HfSiO4 [I41/amd] | DFT-PBE (remark: without LO-TO splitting) | highest Γ-point phonon frequency: 979 cm⁻¹ [expt.: highest zone-centre phonon = 1018 cm⁻¹ (Raman spectroscopy)]
ordered Ge0.625Si0.375 [P3m1] | DFT-r2SCAN | cell volume per atom: 21.6 Å³/atom
Pb3HfTi2O9 [Cmmm] | DFT (LDA) | calculated energy band gap: 1.95 eV
ordered Cd0.5Zn0.5Se0.5Te0.25S0.25 [P31m] | PET-MAD-S 1.6+D3(BJ) (machine-learned potential) | Voigt–Reuss–Hill shear modulus: 19.29 GPa | Hill-averaged Young's modulus: 51.76 GPa | highest Γ-point phonon frequency of the simulation cell: 279.9 cm⁻¹ | energy per atom referenced to the P3m1 atomic arrangement: -12.56 meV per atom
ordered PbS0.9Se0.1 [C2/m] | DFT-r2SCAN | calculated energy band gap: 0.69 eV
SnSeN2S [I-4m2], -1% axial strain in the [110] direction | TPSS | calculated energy band gap: 0.00 eV
SnWO5 [Amm2] | PET-OMAD-S (machine-learned potential) | cell volume per atom: 14.0 Å³/atom
NbSe2, two-dimensional structure | GFN1-xTB (tight binding) (remark: without LO-TO splitting) | highest Γ-point phonon frequency: 265 cm⁻¹
Rb2Pd3S4 [Fddd] | PET-MAD-S 1.6 (machine-learned potential) | heat of formation: -0.89 eV/atom
Pd5CoSi2Ge [Pm] | DFT-r2SCAN (remark: doubtful: it includes the strain energy of another functional's geometry) | heat of formation: -0.53 eV/atom
TaGe2Sb [P3m1] | rev-vdW-DF2 | heat of formation: 0.35 eV/atom
CsLaTiNbO6 [F-43m] | DFT-PBEsol | heat of formation: -2.83 eV/atom
ordered Hf0.25Zr0.75O2 [Pmm2], +1% (001) biaxial strain | DFT-PBE | maximum distance from Zr to its first-shell neighbors: 2.092 Å | relative change in the (001) interplanar spacing: -0.406 %
ordered ZnS0.5Se0.5 [P3m1] | DFT-PBEsol | ρ: 4.824 g/cm3 | average nearest-neighbor distance: 2.361 Å | unit-cell edge length a: 3.882 Å | c-axis lattice parameter: 12.76 Å | ⟨d⟩ from the Zn site to its 4 NNs: 2.383 Å
Nb2VRe [P2/m], uniaxially strained by +2% along [010], zero transverse strain | LDA (VWN) | density of states within about 0.2 eV of the Fermi energy: 0.777 states/eV per atom | mean Fermi speed: 4.899 10⁵ m/s
CoFeNi2 [P4mm], -1% uniaxial strain along [001] | DFT-PBE | mean ε_trans: 0.352 %
Cs6CoZnCl10 [I-42m], -1.6% axial strain in the [110] direction | PET-OMat-S (machine-learned potential) | cell volume per atom: 36.3 Å³/atom
ordered In0.5Ga0.5Sb [P3m1] | DFT-PBEsol | lowest Γ-point phonon frequency excluding acoustic modes (imaginary reported as negative): 29.20 cm⁻¹
Fe7Co3Pd3Ni [P4mm], +1.2% biaxial strain in the (001) plane | DFT-PBE | largest local spin magnetic moment μ_spin: 3.009 Bohr magnetons | ΔE vs. the undeformed cell: 1.748 meV per atom | average in-plane normal stress (+ tensile, − compressive): 1.541 GPa
ReSSe [P-3m1] | rSCAN | density of states within about 0.2 eV of the Fermi energy: 0.632 states/eV per atom
Heusler Co2MnGa | DFT-r2SCAN | density of states within about 0.2 eV of the Fermi energy: 0.589 states/eV per atom | mean Fermi speed: 2.351 10⁵ m/s | spin polarization around the Fermi energy: 30.33 % | largest local spin magnetic moment μ_spin: 2.975 Bohr magnetons [expt.: ordered moment = 3 μB (L21, for Mn)]
Y3Sc4InN8 [Pm], under 3 GPa pressure | vdW-DF-C09 | calculated energy band gap: 0.41 eV
CdHgS2 [P-4m2] | PBE+D3(BJ) | Voigt–Reuss–Hill shear modulus: 14.61 GPa | Hill-averaged Young's modulus: 40.42 GPa | elastic constant C11: 83.54 GPa | elastic constant C12: 37.59 GPa | elastic constant C13: 52.50 GPa
wurtzite ZnO [P63mc] | GW (G₀W₀@PBE) | calculated energy band gap: 1.97 eV [expt.: band gap = 3.3 eV (298 K)]
LiI [Fm-3m] | DFT-HSE06 | calculated energy band gap: 5.14 eV [expt.: band gap = 5.9 eV]
TaSbO5 [C2/m] | HSE06@PBE | calculated lowest direct band-gap energy E_dir: 3.735 eV
Pb3C2Ge [P3m1] | DFT-PBEsol | cell volume per atom: 22.4 Å³/atom
CrFeN2 [P-4m2] | PET-OMat-S (machine-learned potential) | heat of formation: -0.35 eV/atom
ordered CuIn0.5Ga0.5O2 [P-3m1], [11-20], [1-100] shear strain component = +1.5% | PET-OMat-S+D3(BJ) (machine-learned potential) | ΔE vs. the undeformed cell: 0.409 meV per atom | shear stress τ: 0.708 GPa
ordered Si0.5Ge0.5 [Pnma], +3% axial strain in the [010] direction | DFT-PBE | unit-cell edge length a: 6.504 Å | lattice constant b: 4.067 Å | c-axis lattice parameter: 6.792 Å | ρ: 3.724 g/cm3 | average nearest-neighbor distance: 2.420 Å | distance from silicon to the closest atom in its first coordination shell: 2.411 Å
CsMnAs [P4/nmm] | DFT-PBE | largest local spin magnetic moment μ_spin: 3.437 Bohr magnetons
barium monoferrite (BaFe2S4) [I4/m], +1.6% (001) biaxial strain | r²SCAN+rVV10 (remark: doubtful) | electron band mass: 3.00 mₑ